Crystal	Space group	Case	Functional	Remark	Result	measured
LuBiK2F8	#123	-	SevenNet-0 (machine-learned potential)	-	polycrystalline shear modulus in the Voigt-Reuss-Hill approximation 28.80 GPa; Hill Young's modulus E_H 74.47 GPa; second-order elastic constant C11 117.0 GPa; second-order elastic constant C12 48.71 GPa; second-order elastic constant C13 30.00 GPa; second-order elastic constant C33 95.23 GPa	-
Rb2CoF6	#225	-	r2SCAN	-	largest local spin magnetic moment μ_spin 3.455 μ_B	-
Ti2NbWC3	#8	-	r2SCAN	-	smallest first-neighbour distance of carbon 2.090 angstrom; maximum distance from C to its first-shell neighbors 2.211 angstrom	-
Sc5Co4Pd	P4/mmm	-3% biaxial strain in the (001) plane	r2SCAN	-	strain along the (001) plane normal 2.478 %	-
Co2CuAl	#123	-	RPA@PBEsol	doubtful: it includes the strain energy of another functional's geometry	E_f -0.09 eV atom⁻¹	-
Fe6PtPdAg2	#99	lattice parameters set to Fe6PtPdNi2 values	HSE06	doubtful	DOS spin polarization near E_F -44.87 %	-
RbKTiCl6	#82	-	HLE16	doubtful	hole conductivity effective mass (directional harmonic mean) 2.314 m_0	-
LaAgSe	#129	-	r2SCAN	-	atomic volume 28.8 Å³ per atom	-
Y2RePt3Si4	P-4m2	-	HSE06	-	wavenumber of the lowest-lying optical phonon at the Brillouin zone centre (negative if imaginary) 65.49 cm-1	-
SrAuBi	#187	-	PBEsol	-	atomic volume 29.7 Å³ per atom	SrAuBi (P63/mmc): volume = 28.80 Å³/atom (diffraction)
Ca2MnSbO6	#12	+2.4% shear, axes [001] and [010]	PET-OMat-S+D3(BJ) (machine-learned potential)	not the ground state	strain energy 1.625 meV/atom; tangential stress 1.782 GPa	-
Ta2WN3	#143	-4.5% isotropic strain within the (0001) plane	r2SCAN	-	atomic volume 10.6 Å³ per atom	-
Al5Sb3Se3	#25	[010] axis strained uniaxially by +1.6%	RS-DDH	-	calculated lowest direct bandgap 1.490 eV	-
LaAs	Pm-3m	-	HSE12s	-	calculated E_g 0.00 eV	-
La6IrO12	#148	+1% isotropic strain within the (0001) plane	mBEEF	-	magnetization M 0.16 Bohr magnetons per atom	-
NaPbCoH6	#216	-	PBEsol+DMFT	-	maximum long-time d-shell magnetic moment in the paramagnetic phase 0.038 μ_B; maximum equal-time d-shell moment 1.220 μ_B	-
AlNiO3	#161	-	r2SCAN	-	bulk modulus B_0 244 GPa	-
Sr2HfPtO6	C2/m	at 5 GPa	HSE06	-	atomic volume 12.5 Å³ per atom	-
SnPtO4	Cmmm	+0.75% biaxial strain in the (100) plane	mBEEF	-	atomic volume 11.7 Å³ per atom	-
AuCN	R3m	-	r2SCAN+rVV10	-	m_e* 0.41 m_0	-
BaPb3O4	#65	-	mBEEF	doubtful	m_e* 0.19 m_0	-
zirconium digermanide (ZrGe2)	#180	-	MS-B86bl	-	near-Fermi-level density of states (DOS, window half-width ≈ 0.2 eV) 0.410 states/eV per atom	-
PtNi6Au	#123	-1.5% isotropic strain within the (001) plane	PBEsol	-	strain along the (001) plane normal 1.816 %	-
V11Fe	Immm	-	r2SCAN	-	elastic-constant Debye temperature T_D 353.7 K	-
C6H6In2F2O4	#2	-	LDA	-	calculated lowest direct bandgap 3.260 eV	-
Cu2P2O7	P21/c	-	PBEsol+U	-	magnetization M 0.18 Bohr magnetons per atom	-
Hf3Pd2Al3	#189	-	HSE12s	-	calculated E_g 0.00 eV	-
BaBiSe2F	P4/nmm	-	evGW0@r2SCAN	-	calculated lowest direct bandgap 0.761 eV	-
Mn5Mo2	#139	-	r2SCAN	doubtful	magnetization M 2.18 Bohr magnetons per atom	-
CrIn12	#204	-	PBEsol	not the ground state	second-order elastic constant C44 11.71 GPa; largest local spin magnetic moment μ_spin 3.598 μ_B; isotropic Poisson ratio (VRH) 0.377; longitudinal wave speed c_L in a polycrystal 2.838 km/s; transverse acoustic velocity v_T in polycrystalline form 1.261 km/s; elastic-constant Debye temperature T_D 146.7 K	-
Nb4Mn4Ni4GaSi3	P-43m	-	r2SCAN	doubtful; without LO-TO splitting	highest optical phonon frequency at Γ 330 cm-1	-
Mn2NiO8	#147	magnetic ordering: UUD	rev-vdW-DF2	-	mean nearest-neighbour distance 1.649 angstrom	-